Computed values

Crystal, Symmetry, System, Theory, Remark, Resistivity from phonons at 300 K (in the basal plane) [μΩ cm], Resistivity from phonons at 300 K (along c) [μΩ cm], Electron-phonon coupling constant λ, Electrons' mean free path at 300 K [nm], experiment
ZrTaN, P4/nmm, -, PBEsol, -, 17.10, 28.32, 0.455, 6.444, -
NiMoP2, P63/mmc, -, r²SCAN, -, 22.07, 21.30, 0.253, 11.41, -
Ta2NiAl3, P63/mmc, 10 GPa, r²SCAN, -, 26.34, 7.567, 0.129, 16.22, -
Mg2AuAg, P4/mmm, -, r²SCAN, -, 5.038, 5.113, 0.299, 19.93, -
Rh3Sn, P63/mmc, -, PBEsol, -, 40.67, 19.03, 0.567, 4.604, -
Y2Rh3Ge, R-3m, -, r²SCAN, -, 40.52, 16.34, 0.456, 5.635, -
BaSrZn2Sn2, P-3m1, -, PBEsol, doubtful, 74.80, 468.9, 0.304, 18.41, -
TiV2WN4, P3m1, -, r²SCAN, doubtful, 29.88, 2836, 0.192, 7.953, -
Pd3Zn, P-6m2, on the lattice of Cu3Zn, PBEsol, -, 2.982, 4.237, 0.153, 24.50, -
fcc Au, -, uniaxially strained by -0.75% along [111], PBEsol, -, 2.415, 2.341, 0.167, 36.43, "unstrained Au (Fm-3m): resistivity = 2.22 μΩ cm (293 K), electron–phonon coupling constant = 0.13 (femtosecond pump-probe reflectivity); unstrained Au (fcc, Fm-3m): resistivity = 2.35 μΩ cm (293 K)"
MgRhCu2, P4/mmm, -, r²SCAN, -, 7.817, 9.414, 0.214, 12.62, -
TiZrWN3, P-6, lattice parameters set to TiNbWN3 values, r²SCAN, -, 31.05, 41.19, 0.398, 4.933, -
TaPt, P4/nmm, -, r²SCAN, -, 11.42, 25.61, 0.357, 9.493, -
Sr2PtAuN, P4/mmm, -, r²SCAN, -, 22.75, 6.379, 0.238, 13.79, -
Ir5ZnAl4, P4/mmm, -, r²SCAN, -, 2.467, 3.001, 0.062, 88.61, -
ReB2-type OsB2, -, -, r²SCAN, -, 71.53, 28.74, 0.659, 3.771, "OsB2 (Pmmn): electron–phonon coupling constant = 0.5 (by McMillan's formula, inverted McMillan formula); OsB2 (orthorhombic, Pmmn): resistivity = 36 μΩ cm (ceramic, 300 K, four-probe ac resistivity)"